- Ba2SbI (space group R-3m, no. 166): optB86b-vdW density 4.87 g/cm³, energy above competing phases -16 meV/atom
- LiF (space group Fm-3m): r2SCAN+rVV10, quasi-harmonic to first order mean linear thermal expansion at 300 K by r2SCAN 32.1 10⁻⁶/K, mean Grüneisen parameter at 300 K by r2SCAN 1.70, thermal pressure coefficient at 300 K by r2SCAN 7.04 MPa/K; vs expt.: linear thermal expansion coefficient 37 10⁻⁶/K (273 to 373 K), Grüneisen parameter 1.58 (NaCl structure, high-temperature limit)
- Sc6NiSbTe (space group P-6, no. 174): DFT-PBE density 4.86 g/cm³, energy above competing phases 8 meV/atom, cohesive energy 4.50 eV/atom, states at Fermi level 1.38 per eV per atom
- alpha-SnSe (space group Pnma): DFT (r2SCAN) volume 28.4 Å³ per atom; vs expt.: SnSe (Fm-3m): volume 27.27 Å³/atom (diffraction)
- Hg3AsS4Cl (space group P6_3mc, no. 186): HSE06+D3 calculated least direct gap 2.75 eV, density 6.64 g/cm³, energy above competing phases 0 meV/atom
- rhombohedral BaTiO3, ion: O, by: vacancy, directions: 1: a learned potential (on structures that it relaxed and DFT didn't) migration barrier for O by vacancies, by a learned potential 0.64 eV
- Fe6GaAl (space group P4/mmm), transition: Curie: PBE force theorem, Monte Carlo Curie temperature by the force theorem 1309 K
- In5S5Cl (space group P2_1/m, no. 11): r2SCAN+rVV10 magnetic moment 0.00 μB per atom
- Rb2As2Te (space group P2_1, no. 4): hybrid DFT (HSE06) formation energy -0.60 eV per atom
- K2LiBO3 (space group C2, no. 5): DFT-PBE density 2.42 g/cm³, energy above competing phases -10 meV/atom, cohesive energy 4.76 eV/atom; vs expt.: density 2.42 g/cm³ (single crystal, directly measured density)
- SrCrAcO4 (space group I4mm, no. 107): r2SCAN+U formation energy -3.16 eV per atom
- NaPd4P2 (space group Cmmm, no. 65): DFT-PBEsol magnetic moment 0.00 μB per atom
- Sr3Fe2O5Br2 (space group I4/mmm, no. 139): PBEsol+DMFT at 600 K, paramagnetic largest instantaneous local moment along one axis by DMFT 4.67 μB, paramagnet's largest lasting local moment along one axis by DMFT 4.6 μB, gap of the paramagnet by DMFT 2.6 eV
- defect chalcopyrite CdAl2Se4 (space group I-4, no. 82): DFT (r2SCAN) calculated least direct gap 2.67 eV; vs expt.: band gap 3.08 eV (13 K, optical energy gap)
- TcCoSi (space group Pnma, no. 62): DFT (r2SCAN) largest atomic moment 0.56 μB, magnetisation 0.00 T, size of the spin polarisation at Fermi level 0.0 %, lead of parallel spins over the best other order -5 meV per magnetic atom
- YCoH4 (space group Cmcm): DFT-PBEsol volume 7.9 Å³ per atom